At the HISS level, triclinic C₂H₉N₅S₇ [P1̄] shows a theoretical E_gap of 1.82 eV. At the PBEsol level, orthorhombic Mn-Al compound Mn₅Al [Cmmm] shows a theoretical E_gap of 0.00 eV. At the evGW@r²SCAN level, monoclinic ZrO2 [P21/c] (+4.5% shear strain between [010] and [100]) shows a theoretical E_gap of 5.87 eV. In experiments on unstrained ZrO2 (P21/c), the band gap is 5.5 eV. At the HSE06 level, permingeatite (Cu₃SbSe₄) (-2.25% equibiaxial strain in (110), other strain components zero) shows a theoretical E_gap of 0.00 eV. Experiment gives unstrained Cu3SbSe4 (I-42m) a band gap of 0.31 eV. According to HSE06+D3, C8H12S4 [P-1] (at 4.5 GPa) has a theoretical E_gap of 2.42 eV. At the HSE06 level, orthorhombic beryllium cadmium zinc selenide BeCdZnSe₃ [Imm2] shows a theoretical E_gap of 2.43 eV. According to HSE06, monoclinic MgAg₂SnTe₃Se [Cm] has a theoretical E_gap of 0.79 eV. According to HSE06, orthorhombic Co-Ti compound Co₅Ti₆ [Immm] (constrained to the Co₅Al₆ lattice) has a theoretical E_gap of 0.00 eV. According to PBEsol, tetragonal hafnium zirconium oxide HfZr₃O₈ [I4̄2m] (+1.5% equibiaxial strain in (100), other strain components zero) has a theoretical E_gap of 4.05 eV. At the HSE06 level, cubic Sn [Pm3̄n] shows a theoretical E_gap of 0.00 eV. Experiment gives Sn (α, Fd-3m) a band gap of 0.0 eV (0 K). According to HSE06, rhombohedral strontium platinum nickel oxide Sr₂PtNiO₆ [R3̄] has a theoretical E_gap of 0.70 eV. At the PBEsol level, rhombohedral magnesium mercury zinc telluride Mg₂Hg₃Zn₂Te₇ [R3m] (-2.25% biaxial strain parallel to (101̄0)) (remark: doubtful: the gap is so narrow that the bands may be crossed or inverted) shows a theoretical E_gap of 0.10 eV.